| crystal | space group | functional | result | experiment |
|---|---|---|---|---|
| alpha-selenium(IV) oxide | - | revPBE+D3 | unit-cell edge length a 8.395 Å; unit-cell parameter c 5.151 Å | a = 8.37, c = 5.061 Å (C47 type) |
| Cs2NaBiCl6 | Fm-3m | revPBE+D3 | unit-cell edge length a 10.958 Å | a = 10.843 Å (298 K, diffraction) |